First-principles data

monoclinic C6F4I2 (P21/c), pressurized to 1 GPa by HSE06+D3 -> V/N 17 Å3/atom [experimental value: C6F4I2 (P21/c) at ambient pressure: volume = 17.39 Å³/atom (180 K, diffraction)]
hexagonal HfSc2CdO6 (P-6m2) by SevenNet-0 (machine-learned potential) -> lowest zone-center optical phonon frequency (negative if imaginary) -209.2 cm-1
tetragonal CuIrBa2O6 (I4/m), +1% biaxial strain parallel to (100) by r²SCAN -> spin polarization ratio near the Fermi energy 38.28 %
rhombohedral Al2Co2Ti (R3m) by GGA-PBEsol -> E_form -0.2 eV atom⁻¹
tetragonal Al3ReTi2Sc2 (I-4m2) by r²SCAN -> E_form -0.4 eV atom⁻¹
anti-Ruddlesden–Popper Ca4As2O, +0.75% biaxial strain parallel to (100) by vdW-DF-cx -> reciprocal of the direction-averaged inverse hole effective mass 0.319 mₑ
tetragonal BiTi2Nb2Sb (I4mm), constrained to the Zr2Ti2BiSb lattice by GGA-PBEsol -> density of states within about 0.2 eV of the Fermi energy 0.928 states/eV per atom, elastic stiffness constant C11 85.41 GPa, elastic stiffness constant C12 48.02 GPa, elastic stiffness constant C13 139.9 GPa, elastic stiffness constant C33 37.46 GPa, elastic stiffness constant C44 -8.61 GPa
Fe7Ge (I4/mmm) by GGA-PBEsol -> V/N 11 Å3/atom
orthorhombic K3CsS2 (Ibam) by MACE-MPA-0 (machine-learned potential) -> E_form -1.0 eV atom⁻¹
orthorhombic barium silicide, pressurized to 4 GPa by GGA-PBEsol -> V/N 25 Å3/atom [experimental value: BaSi2 (Pnma) at ambient pressure: volume = 29.03 Å³/atom (diffraction)]
monoclinic SnHgAg2STe3 (Cm), +0.8% biaxial strain parallel to (010) by HSE -> calculated smallest valence-to-conduction band gap at the same k-point 0.462 eV
KNaBeGeCl6 (R3), +2% biaxial strain in the (0001) plane by r2SCAN+D3(BJ) -> calculated Eg 4.7 eV
InAsS4 (I-4) by SCAN+rVV10 -> calculated smallest valence-to-conduction band gap at the same k-point 2.513 eV
FeCo2Al (P4/mmm), on the lattice of FeCo2Sn by PBEsol+DMFT -> largest lasting magnetic moment of any d shell in the paramagnetic regime 2.585 μ_B, largest equal-time local magnetic moment of any d shell 2.783 μ_B
Fe7Pt (P4/mmm) by GGA-PBEsol -> density of states within about 0.2 eV of the Fermi energy 0.748 states/eV per atom, spin polarization ratio near the Fermi energy -12.66 %, highest spin moment of any atom 2.599 μ_B
Si3Ge7 (I-4m2), +0.8% uniaxial strain along [100] by GGA-PBEsol -> V/N 22 Å3/atom
BaMnP (P4/nmm) by GGA-PBEsol -> E_form -0.8 eV atom⁻¹
rhombohedral SnCu6 (R-3m) by r²SCAN -> density of states within about 0.2 eV of the Fermi energy 0.276 states/eV per atom
15R-zinc monosulfide (R3m), +4.5% biaxial strain parallel to (0001) by DFT-LDA -> reciprocal of the direction-averaged inverse hole effective mass 0.391 mₑ, E_strain 36.27 meV atom⁻¹, mean biaxial stress (tension positive) 6.397 GPa [experimental value: unstrained ZnS (phase not stated): hole mass = 0.57 m_e (weighted average)]
tetragonal RbIF (I4/mmm) by GGA-PBEsol -> electron effective mass 0.72 mₑ
rhombohedral ZnCuNiSr (R3m) by HSE -> V/N 20 Å3/atom
CsSnBr3 (P4/mbm), +3% biaxial strain in the (001) plane, other dimensions held by HSE -> average nearest-neighbour interatomic distance 3.178 angstrom, minimum first-shell distance around Cs 3.973 angstrom, longest Cs–X distance (X = first-shell neighbor) 4.227 angstrom
trigonal Ag3NiBa2Si2 (P3m1), pressurized to 4 GPa by r2SCAN+SOC -> density of states within about 0.2 eV of the Fermi energy 0.407 states/eV per atom
CaGeCl4 (C2/m) by HSE06+BSE -> Eb (lowest direct exciton) 0.481 eV, optical gap (lowest bright exciton) 3.610 eV, n_BSE(589 nm) 2.191
orthorhombic Sc4P3S (Cmmm), -1.6% biaxial strain parallel to (100) by r²SCAN -> calculated Eg 0.0 eV
cubic SnLi3 (Fm-3m) by PET-MAD-S 1.6 (machine-learned potential) -> speed of sound (longitudinal, polycrystalline) 3.969 km s⁻¹, vt (polycrystal) 2.249 km s⁻¹, elastic Debye temperature θD 286.2 K
Hf10Ga6N (P-31m) by PET-OMat-S (machine-learned potential) -> V/N 18 Å3/atom
hexagonal CoGd6Te2 (P-62m), [0001] axis strained uniaxially by -1% by HSE (remark: doubtful) -> net magnetization 5.1 μB/atom
monoclinic In2AgNaSe4 (C2) by r²SCAN -> calculated Eg 1.1 eV
hexagonal Al3Ga2NiSc3 (P-62m) by SevenNet-l3i5 (machine-learned potential) -> V/N 17 Å3/atom
Sc3InO6 (R3) by GGA-PBEsol -> V/N 12 Å3/atom
tetragonal CsCuBr3 (cesium tribromocuprate(II)) (I4/mmm) by PBEsol+DMFT -> largest lasting magnetic moment of any d shell in the paramagnetic regime 0.010 μ_B, largest equal-time local magnetic moment of any d shell 0.439 μ_B